In experiments on CNS2F5 (P-1), the volume is 15.72 Å³/atom (diffraction). r²SCAN+rVV10 predicts that CNS2F5 [P-1] has a volume per atom of 14.4 A^3/atom.

r2SCAN predicts that Rb2VSe3 [C2/m] has a volume per atom of 34.2 A^3/atom.

r²SCAN+U gives Li15CuNi4(PO4)8 [P1] a volume per atom of 10.8 A^3/atom.

r2SCAN predicts that K2NaSbO4 [P2/c] has a volume per atom of 14.8 A^3/atom.

In the lab, NiSi2 (Fm-3m) shows a volume of 13.17 Å³/atom (diffraction). r2SCAN gives NiSi2 [Fm-3m] a volume per atom of 13.0 A^3/atom.

r2SCAN gives Sc16Pt7Ge8 [P1] a volume per atom of 19.7 A^3/atom.

r2SCAN predicts that ordered InAs0.8P0.2 [I-4] has a volume per atom of 27.9 A^3/atom.

r2SCAN predicts that ScWMo2 [Fm-3m] has a volume per atom of 16.5 A^3/atom.

PBEsol gives LiB7As2P6 [P-42m] a volume per atom of 12.9 A^3/atom.

In experiments on Tl (P63/mmc), the volume is 28.57 Å³/atom (297 K, diffraction). r2SCAN predicts that Tl [P63/mmc] has a volume per atom of 30.1 A^3/atom.

r2SCAN predicts that KBaB3O6 [P6322] has a volume per atom of 13.6 A^3/atom.

Measurements on UO2(SO4) (P21/c) find a volume of 15.08 Å³/atom (diffraction). r²SCAN+rVV10 gives UO2(SO4) [C2/c] a volume per atom of 15.2 A^3/atom.